DFT results

| Formula | Symmetry | Case | Theory | Remark | Result | observed |
|---|---|---|---|---|---|---|
| wurtzite ZnS | - | - | r²SCAN | - | computed direct band gap 2.75 eV | band gap = 3.91 eV (2H, 2 K, gap at Gamma) |
| rock salt SrS | - | geometry optimized at the r²SCAN-D4 level | r²SCAN | of the electrons alone, at long wavelengths | optical index n 2.07; refractive index anisotropy (Δn) 0.000 | refractive index = 2.11 (at 590 nm) |
| tetragonal Fe$_{2}$B | I4/mcm | - | r2SCAN+rVV10 | - | Fe spin moment 2.43 μB | ordered moment = 1.9 μB (tetragonal CuAl2-type, for Fe) |
| Cr2(SO4)3 | R-3 | - | r2SCANh | - | Cr spin moment 2.43 μB | - |
| C14 Os$_{2}$Y | - | - | LAK | - | unit cell dimension a 5.350 Å; unit-cell parameter c 8.920 Å | a = 5.307, c = 8.79 Å (hexagonal Laves C14, MgZn2-type, 300 K, powder XRD) |
| L12 AuCu$_{3}$ | - | - | optB86b-vdW | - | longitudinal wave velocity v$_{l}$ 4.23 km/s; transverse speed of sound 2.00 km/s; T$_{D}$ 280 K | Debye temperature = 285 K (calorimetric, ordered) |
| Ba$_{2}$B$_{10}$O$_{17}$ | P-1 | - | B3LYP | it relaxed far from the starting structure | formation energy from the elements -2.82 eV atom⁻¹ | - |
| sinoite (Si$_{2}$ON$_{2}$) | - | - | vdW-DF3-opt2 | - | formation energy from the elements -1.75 eV atom⁻¹ | formation enthalpy = -888 kJ/mol (powder, 298.15 K, Knudsen-cell mass spectrometry) |
| Cs2ZnGe3Te8 | #19 | - | HSE | - | volume per atom 39.5 Å3/atom | volume = 35.86 Å³/atom (293 K, diffraction) |
| A15 V3Ge | Pm-3n | - | AM05 | - | volume per atom 13.0 Å3/atom | volume = 13.65 Å³/atom (diffraction) |
| VOCl | Pmmn | - | revTPSS | it relaxed far from the starting structure | unit cell dimension a 3.292 Å; lattice constant b 3.793 Å; unit-cell parameter c 9.489 Å | a = 3.295 Å (powder X-ray Rietveld refinement, on the paper's own axes) |
| B4C | Cm | on the r2SCAN+D4 structure | r²SCAN | - | ε$_{∞}$ 6.77 | - |
| TmNi2B2C (thulium nickel borocarbide) | I4/mmm | - | HSEsol | - | T$_{D}$ 462 K | TmNi2B2C (phase not stated): Debye temperature = 320 K (1.5 to 400 K, calorimetric, specific heat) |
| orthorhombic InLaO$_{3}$ | - | - | r2SCAN+D3 | - | formation energy from the elements -2.84 eV atom⁻¹ | - |
| Y-123 (Cu$_{3}$YBa$_{2}$O$_{7}$) | - | - | GGA-PBEsol | - | volume per atom 12.9 Å3/atom | volume = 13.24 Å³/atom (diffraction) |
| NaH | Fm-3m | - | BEEF-vdW | - | volume per atom 14.2 Å3/atom | volume = 14.53 Å³/atom (diffraction) |